Calculated properties

Compound; Symmetry; Case; Method; Volume [Å³/atom]; lab value
chalcopyrite GaLiTe2; I-42d; -; PBE+D3(BJ); 29.0; -
Na2Te; Fm-3m; +0.8% [111] uniaxial strain; PBE+D3(BJ); 31.2; unstrained Na2Te (Fm-3m): volume 32.42 Å³/atom (diffraction)
layered CoLiO2; -; -; GGA-PBEsol; 7.9; volume 8.04 Å³/atom (298 K, diffraction)
GaAlAsSb; R3m; +1% uniaxial strain along [0001]; LDA; 25.2; -
Sc4IrPtGa2; R-3m; -; PET-OMat-S (machine-learned potential); 18.2; -
ordered Hf0.25Zr0.25Ti0.5Se2; P3m1; -; rev-vdW-DF2; 23.2; -
Si5C7; Cm; +0.5% equibiaxial strain in (010); r²SCAN; 10.6; -
AgAl; R-3m; -; SevenNet-0 (machine-learned potential); 17.0; -
GeSi3; C2/m; -; GGA-PBEsol; 20.8; -
α-Cr2O3; -; at 2.5 GPa; GGA-PBE; 9.6; Cr2O3 (R-3c) at ambient pressure: volume 9.64 Å³/atom (diffraction)
TaTe2; Pa-3; -; SevenNet-0 (machine-learned potential); 26.7; TaTe2 (C2/m): volume 26.32 Å³/atom (diffraction)
Sb2IrAlO6; Pmm2; -; LDA; 11.5; -
SnTiSi2O8; Immm; -; GGA-PBE; 9.8; -
NbKH3; Pm-3m; +2% equibiaxial strain in (111); r²SCAN; 12.8; -
Al3Ga2InN6; Cm; -; PET-MAD-S 1.6 (machine-learned potential); 11.5; -
InSb; Pmmn; -; GGA-PBE; 28.3; InSb (F-43m): volume 33.85 Å³/atom (diffraction)
Sr2ZrSnO6; I4/m; -0.8% uniaxial strain along [001]; rigid-ion Morse (force field); 13.7; -
YGe2SbTe5; P3m1; -; rev-vdW-DF2; 30.3; -
LiAlPb2O6; P4/mmm; -; SevenNet-0 (machine-learned potential); 14.3; -
ordered SnS1.5Se0.5; Pmc21; -2% [010] uniaxial strain; PBE+D3(BJ); 23.2; -
tetragonal WO3; P4/nmm; -; PET-OMAD-S (machine-learned potential); 13.9; volume 13.83 Å³/atom (diffraction)
In3AlO6; R3; +1.5% uniaxial strain along [1-100]; GGA-PBEsol; 11.6; -
VTiHf2O8; Cm; +3.6% equibiaxial strain in (001); GGA-PBEsol; 13.7; -
TiTaW2; Pmmm; -; GGA-PBEsol; 16.0; -